| compound | symmetry | observed | functional | remark | largest instantaneous local moment along one axis by DMFT [μB] | paramagnet's largest lasting local moment along one axis by DMFT [μB] | gap of the paramagnet by DMFT [eV] |
|---|---|---|---|---|---|---|---|
| BiCoO₅As | P-1 | - | PBEsol+DMFT at 600 K, paramagnetic | - | 2.90 | 2.9 | 3.2 |
| BaEr2CoO5 | Immm | - | PBEsol+DMFT at 600 K, paramagnetic | 4f moments left out; 4f levels left out | 2.86 | 2.8 | 2.1 |
| Mn₂O₄B | P2₁/c | - | PBEsol+DMFT at 600 K, paramagnetic | - | 4.86 | 4.8 | 2.5 |
| Mn₃TeO₆ | R-3 | band gap = 2.6 eV (powder, UV-vis diffuse reflectance) | PBEsol+DMFT at 600 K, paramagnetic | - | 4.87 | 4.9 | 2.8 |